First-principles data

formula, symmetry, system, method, remark, result, observed
ordered Zr0.5Ti0.5O2, Pmn2_1, strained +2.25% in shear between [100] and [010], HSE06+D3(BJ), -, calculated lowest direct bandgap 5.061 eV, "unstrained Zr0.5Ti0.5O2 (alloy, Pbcn): band gap 3.65 eV (diffuse reflectance at room temperature)"
ZnCd2F2Br4, P4/mmm, -, GGA-PBEsol, -, calculated energy gap 1.28 eV, -
AlCuMo3Nb3, Pmm2, -, vdW-DF-C09, -, "near-Fermi-level density of states (DOS, window half-width ≈ 0.2 eV) 1.091 states/eV per atom", -
Ba2PSbS6, Fm-3m, -, GGA-PBEsol, doubtful: it includes the strain energy of another functional's geometry, E_form -0.92 eV/atom, -
NaZn2, P6/mmm, -, r2SCAN meta-GGA, without LO-TO splitting, highest Γ-point phonon frequency 200 cm⁻¹, -
C, Fd-3m, under biaxial strain of +0.5% in the (111) plane, GGA-PBEsol, -, strain energy per atom 1.044 meV atom⁻¹; mean in-plane stress σ∥ (positive = tensile) 6.245 GPa, -
Cu3CdS2Se2, P3m1, -, SCAN, -, "near-Fermi-level density of states (DOS, window half-width ≈ 0.2 eV) 0.730 states/eV per atom", -
rock-salt ScSb, Fm-3m, -, r2SCAN meta-GGA, -, V/N 25.4 Å³/atom, volume 24.87 Å³/atom (diffraction)
CuSn2ZnO4, P4mm, at 2 GPa, PBE+D3(BJ), -, "near-Fermi-level density of states (DOS, window half-width ≈ 0.2 eV) 0.226 states/eV per atom", -
Sn2Se3Te, P3m1, on the lattice of Mo2Se3Te, optB88-vdW, -, calculated energy gap 0.00 eV, -
ordered PdSi0.25Ge0.75, I4mm, -, GGA-PBE, -, V/N 15.7 Å³/atom, -
HfSnO4, P-4m2, -, DFT-LDA, -, calculated energy gap 1.82 eV, -